{"formula": "hexagonal Co₃Si", "sg": "P6₃/mmc", "xc": "DFT-LDA", "net magnetic moment [μB per atom]": 0.00}
{"formula": "Ti3CuAl2", "sg": "P2/m", "xc": "DFT (PBEsol)", "net magnetic moment [μB per atom]": 0.00}
{"formula": "Co", "case": "(001) film, thickness ~12 Å, Ni replacing the outermost Co atoms", "xc": "WC", "net magnetic moment [μB per atom]": 1.40}
{"formula": "orthorhombic BaSrCuO₃(100) slab", "sg": "Pmmn", "case": "d_slab = 3.7 Å", "xc": "vdW-DF2", "remark": "doubtful", "net magnetic moment [μB per atom]": 0.00}
{"formula": "tetragonal TiNbO₄", "sg": "I4̄m2", "xc": "BLYP", "net magnetic moment [μB per atom]": 0.10}
{"formula": "L10-ordered MnGa(110) slab", "case": "d_slab = 7.7 Å", "xc": "DFT (PBE)", "remark": "doubtful", "net magnetic moment [μB per atom]": 1.38}
{"formula": "Fe₂Co₅", "case": "(100) film, roughly 8 Å in thickness, corresponding to a {310} face of the cubic parent", "xc": "PW91", "net magnetic moment [μB per atom]": 1.99}
{"formula": "orthorhombic ScVTe₁₀", "sg": "Amm2", "case": "sheet, number of layers: 2", "xc": "PBE+D3(BJ)", "remark": "doubtful", "net magnetic moment [μB per atom]": 0.04}
{"formula": "orthorhombic NaMnFeAs₂", "sg": "Cmme", "xc": "DFT (PBEsol)", "net magnetic moment [μB per atom]": 0.60}
{"formula": "NiAs-type CrTe", "sg": "P63/mmc", "case": "(11-20) surface, 10.1 Å film", "xc": "r2SCAN meta-GGA", "net magnetic moment [μB per atom]": 1.96}
{"formula": "trigonal YMoSe₃", "sg": "P3m1", "case": "sheet, 1-layer slab", "xc": "DFT-LDA", "net magnetic moment [μB per atom]": 0.20}
{"formula": "orthorhombic Fe₃Ni(010) slab", "sg": "Cmmm", "case": "d_slab = 3.9 Å", "xc": "optB86b-vdW", "net magnetic moment [μB per atom]": 2.22}
{"formula": "cubic MnS", "sg": "Fm3̄m", "xc": "DFT-LDA", "net magnetic moment [μB per atom]": 1.78}
{"formula": "rhombohedral GeCrTe₃", "sg": "R3̄", "case": "sheet, 1-layer slab", "xc": "HSE06 hybrid DFT", "net magnetic moment [μB per atom]": 0.60}
{"formula": "FeCoNi", "sg": "P3m1", "xc": "r²SCAN+rVV10", "net magnetic moment [μB per atom]": 1.79, "lab value": "Fe0.333Co0.333Ni0.333 (alloy, Fm-3m): saturation moment per atom = 1.702 μB (5 K, SQUID magnetometry)"}
{"formula": "hexagonal MnCoP", "sg": "P6̄2m", "xc": "revTPSS", "net magnetic moment [μB per atom]": 1.03, "lab value": "MnCoP (Pnma): net moment = 1.01 μB/atom (from the magnetisation)"}